First-principles data

Within MACE-MPA-0 (machine-learned potential), Ir2NiGe2Si (P3m1) is found to have a single-crystal elastic constant C11 of 208.4 GPa, a single-crystal elastic constant C12 of 167.6 GPa, a single-crystal elastic constant C13 of 66.04 GPa, a single-crystal elastic constant C33 of 82.29 GPa and a single-crystal elastic constant C44 of -84.77 GPa.

Within DFT-LDA, monoclinic zirconium oxide (#14) (remark: doubtful: it includes the strain energy of another functional's geometry) is found to have a relative total energy (Pbcn phase taken as zero) of -101.3 meV per atom.

Within AM05, Si7C6Ge (Cm) is found to have a calculated band gap of 0.00 eV.

Si8CGe7 (#38) was studied in GGA-PBEsol, where its average volume per atom equals 19.7 Å³/atom.

Within SevenNet-0 (machine-learned potential), Ni4Cu5Sn3 (P3m1) is found to have a lowest Γ-point phonon frequency excluding acoustic modes (imaginary reported as negative) of -34.32 cm^-1.

BeCdSi2P4 (#82) was studied in r²SCAN, where its average electron effective mass equals 0.34 m_e.

Within HSE06@PBE, Ga3InN4 (P3m1) is found to have a calculated direct band gap of 1.815 eV. As measured, In0.25Ga0.75N (alloy, wurtzite, P63mc) has a band gap of 2.71 eV (film, spectroscopic ellipsometry).

Within PBE+D3(BJ), tungsten(IV) sulfide (#194) (-0.8% biaxial strain in the (0001) plane) is found to have a strain perpendicular to the (0001) plane of 0.265 %.

Within DFT-LDA, RuPtNi2Ge4 (Pm) (+0.75% biaxial strain in the (010) plane) is found to have a D(E) averaged from about 0.2 eV below to about 0.2 eV above EF of 0.325 states/eV per atom and an average of the two in-plane principal stresses (tension taken as positive) of 1.387 GPa.

Ti3CN2 (#71) (-0.8% biaxial strain in the (001) plane) was studied in GGA-PBE, where its unit cell dimension a equals 2.999 Å, its b-axis length equals 4.235 Å, its unit-cell edge length c equals 9.132 Å, its density ρ equals 5.258 g/cm³, its ⟨dNN⟩ equals 2.118 Å and its d_min(Ti–first shell) equals 2.118 Å.

alpha-berlinite (aluminum orthophosphate) (+2.25% shear strain between [0001] and [11-20]) was studied in GGA-PBE, where its average electron effective mass equals 0.52 m_e.

PbZnTe2 (#166) (at 1 GPa) was studied in r²SCAN, where its relative volume variation equals -1.893 %.